First-principles data

Calculations on the calcium hafnium nitride CaHfN2 (space group I4_1/amd, No. 141) with r2SCAN yield a mean atomic volume of 12.9 Å³ per atom.
Calculations on Ta2MoSe2Te4 (space group P3m1) with rev-vdW-DF2 yield a mean atomic volume of 25.4 Å³ per atom.
With PBEsol, we obtain for La4GeSi3 (space group Pmm2, No. 25) a mean atomic volume of 25.1 Å³ per atom.
With SG4, we obtain for In4NP2As (space group Pm, No. 6) (under biaxial strain of -3% in the (100) plane) a mean atomic volume of 22.1 Å³ per atom.
Calculations on Rh4Cu2In2BC (space group I4/mmm) with PBEsol yield a mean atomic volume of 13.2 Å³ per atom.
Calculations on TiOsFeAl (space group F-43m) with PBEsol yield a mean atomic volume of 13.1 Å³ per atom.
When C3H9ClSi (P21/m) is measured, the volume is 11.72 Å³/atom (157 K, diffraction). Calculations on C3H9ClSi (space group P2_1/m, No. 11) with PET-OMat-S+D3(BJ) (machine-learned potential) yield a mean atomic volume of 10.9 Å³ per atom.
With r2SCAN, we obtain for Ba3GeAlSn2 (space group Imm2, No. 44) (ε_[100] = -4.5%, uniaxial) a mean atomic volume of 34.2 Å³ per atom.
Experiment gives Ag2Se (P212121) a volume of 19.80 Å³/atom (diffraction). Calculations on Ag2Se (space group Cmcm) with PBEsol yield a mean atomic volume of 21.6 Å³ per atom.
Calculations on Sc4AlC2Pb (space group P-6m2, No. 187) with r²SCAN-L yield a mean atomic volume of 18.1 Å³ per atom.
With MS2, we obtain for the lead niobium oxide Pb3Nb2O8 (space group R-3m, No. 166) a mean atomic volume of 16.0 Å³ per atom.
In the lab, Si (Fd-3m) shows a volume of 20.02 Å³/atom (298 K, diffraction). With optB88-vdW, we obtain for silicon (space group Pm-3m, No. 221) a mean atomic volume of 17.1 Å³ per atom.
Calculations on Li2HgSiSe3Te (space group Cm) with MACE-MPA-0 (machine-learned potential) yield a mean atomic volume of 26.3 Å³ per atom.
With PET-MAD-S 1.6 (machine-learned potential), we obtain for Cs2Rb2HgSb2 (space group R-3m) a mean atomic volume of 52.6 Å³ per atom.
Calculations on the Ta-Ni-Zn compound TaNi2Zn3 (space group P4/mmm, No. 123) with PBEsol yield a mean atomic volume of 12.8 Å³ per atom.
With r2SCAN, we obtain for MgGeP2 (space group Fdd2) a mean atomic volume of 22.0 Å³ per atom.
Calculations on HfZrPt2Pd4 (space group P4/mmm) with rev-vdW-DF2 yield a mean atomic volume of 16.0 Å³ per atom.
Calculations on B2S2O9 (space group C2, No. 5) (at 6 GPa) with PET-OMat-S+D3(BJ) (machine-learned potential) yield a mean atomic volume of 9.6 Å³ per atom.
In the lab, unstrained HfB2 (P6/mmm) shows a volume of 9.90 Å³/atom (diffraction). Calculations on AlB2-type hafnium diboride (ε_[1-100] = +1%, uniaxial) with MACE-MPA-0 (machine-learned potential) yield a mean atomic volume of 10.0 Å³ per atom.
Calculations on the rubidium mercury fluoride Rb2HgF6 (space group Fm-3m, No. 225) (ε_[001] = +0.8%, uniaxial) with PET-OMat-S (machine-learned potential) yield a mean atomic volume of 19.9 Å³ per atom.
Calculations on the Ta-Co-Cu compound Ta3Co2Cu (space group P4/mmm, No. 123) with PBEsol yield a mean atomic volume of 13.9 Å³ per atom.
With PET-OMat-S (machine-learned potential), we obtain for Ga4AlNP4 (space group R3m, No. 160) (under biaxial strain of -3% in the (0001) plane) a mean atomic volume of 17.9 Å³ per atom.
With PBEsol, we obtain for the vanadium oxide V4O5 (space group I4/m, No. 87) (remark: doubtful) a mean atomic volume of 9.3 Å³ per atom.
Calculations on the magnesium zinc oxide Mg4Zn3O7 (space group R-3m, No. 166) (R-3m-type order, 14% pairs of dissimilar atoms) with rigid-ion Morse (force field) yield a mean atomic volume of 9.3 Å³ per atom.